Computed values

vdW-DF-cx+SOC run on VWS2Te2 (space group P3m1) finished: electronic density of states near the Fermi level (within about 0.2 eV) = 0.341 states/eV per atom, max. atomic spin moment ms = 0.674 μB, maximum on-site orbital magnetic moment (absolute value) = 0.013 μB
DFT-LDA run on Mn2CoZn (space group P4mm, tetragonal) finished: electronic density of states near the Fermi level (within about 0.2 eV) = 1.345 states/eV per atom, average Fermi velocity = 1.501 10⁵ m/s, near-EF spin polarization = -18.17 %, max. atomic spin moment ms = 3.571 μB
WC run on Nb3C (space group Immm, orthorhombic) finished: electronic density of states near the Fermi level (within about 0.2 eV) = 0.747 states/eV per atom, average Fermi velocity = 3.325 10⁵ m/s
WC run on Co2LiSn (space group Fm-3m, cubic), cell parameters taken from Co2FeSn finished: electronic density of states near the Fermi level (within about 0.2 eV) = 0.858 states/eV per atom, average Fermi velocity = 2.896 10⁵ m/s, max. atomic spin moment ms = 0.000 μB
GGA-PBEsol run on TaW2Ge6 (space group C222, orthorhombic) finished: electronic density of states near the Fermi level (within about 0.2 eV) = 0.350 states/eV per atom, modulus of rigidity (Hill average) = 116.3 GPa, Hill Young's modulus EH = 287.4 GPa, Poisson's ratio from the Hill-averaged bulk and shear moduli = 0.236, polycrystalline longitudinal sound velocity = 5.307 km s⁻¹, polycrystalline shear wave velocity = 3.121 km s⁻¹
vdW-DF run on MgLu2IrO6 (space group R-3, rhombohedral) finished: electronic density of states near the Fermi level (within about 0.2 eV) = 0.562 states/eV per atom, near-EF spin polarization = -60.71 %, max. atomic spin moment ms = 0.529 μB
GGA-PBEsol run on Nb (space group Im-3m, cubic), uniaxial strain ε = -0.75% along [001] finished: electronic density of states near the Fermi level (within about 0.2 eV) = 1.505 states/eV per atom, average Fermi velocity = 5.676 10⁵ m/s, Drude plasma energy ħω_p averaged over directions = 9.443 eV, ωp (basal plane) = 9.409 eV, Drude plasma energy ħω_p along the c axis = 9.510 eV, direction-averaged ρλ = 3.830 10⁻¹⁶ Ω m²; vs measured: unstrained Nb (Im-3m): plasma energy 7.21 eV (from infrared Drude fit, optical), plasma energy 7.91 eV (from infrared Drude fit, optical), product of resistivity and mean free path 3.7 10⁻¹⁶ Ω m² (the empirical constant of Goodman and Kuhn)
GGA-PBEsol run on TaCo2Ga (space group Fm-3m), -2.4% biaxial strain in the (001) plane finished: electronic density of states near the Fermi level (within about 0.2 eV) = 0.646 states/eV per atom, average Fermi velocity = 2.541 10⁵ m/s, near-EF spin polarization = 5.51 %, max. atomic spin moment ms = 0.809 μB, strain energy = 9.697 meV per atom, mean in-plane stress (negative in compression) = -2.873 GPa
GGA-PBEsol run on CaYPt2 (space group P4/mmm, tetragonal), uniaxial strain ε = +0.75% along [001] finished: electronic density of states near the Fermi level (within about 0.2 eV) = 0.427 states/eV per atom, strain energy = 0.364 meV per atom, uniaxial stress (tension positive) = 0.632 GPa
r²SCAN run on CaY2Pt3 (space group P4/mmm, tetragonal) finished: electronic density of states near the Fermi level (within about 0.2 eV) = 0.451 states/eV per atom, Drude plasma energy ħω_p averaged over directions = 6.279 eV, ωp (basal plane) = 6.316 eV, Drude plasma energy ħω_p along the c axis = 6.204 eV, direction-averaged ρλ = 10.84 10⁻¹⁶ Ω m², ρλ figure of merit for basal-plane transport = 10.51 10⁻¹⁶ Ω m²
r2SCAN+D3(BJ)-ATM run on Mg2Cu3P (space group R-3m, rhombohedral), cell parameters taken from Mg2Cu3As finished: electronic density of states near the Fermi level (within about 0.2 eV) = 0.254 states/eV per atom
r²SCAN run on ordered Sr0.5Ca1.5Li (space group P4mm, tetragonal), cell parameters taken from SrCa3Zn2 finished: electronic density of states near the Fermi level (within about 0.2 eV) = 0.928 states/eV per atom, Drude plasma energy ħω_p averaged over directions = 3.858 eV, ωp (basal plane) = 3.811 eV, Drude plasma energy ħω_p along the c axis = 3.950 eV, direction-averaged ρλ = 17.41 10⁻¹⁶ Ω m², ρλ figure of merit for basal-plane transport = 17.44 10⁻¹⁶ Ω m²
HSE run on Lu2RuNi3 (space group R-3m), -3.6% biaxial strain in the (10-10) plane finished: electronic density of states near the Fermi level (within about 0.2 eV) = 0.639 states/eV per atom, strain energy = 26.83 meV per atom, mean in-plane stress (negative in compression) = -8.396 GPa
HSE run on LaYIr4 (space group F-43m, cubic) (remark: doubtful: the average over energy may be far from the value at the Fermi level itself, and can even change the other way) finished: electronic density of states near the Fermi level (within about 0.2 eV) = 0.356 states/eV per atom
r²SCAN run on BaCuSn3 (space group I4mm, tetragonal), +1% isotropic strain within the (100) plane finished: electronic density of states near the Fermi level (within about 0.2 eV) = 0.238 states/eV per atom, strain energy = 1.159 meV per atom, mean in-plane stress (negative in compression) = 0.584 GPa
optB86b-vdW run on TiIrCu (space group Cmcm) finished: electronic density of states near the Fermi level (within about 0.2 eV) = 0.419 states/eV per atom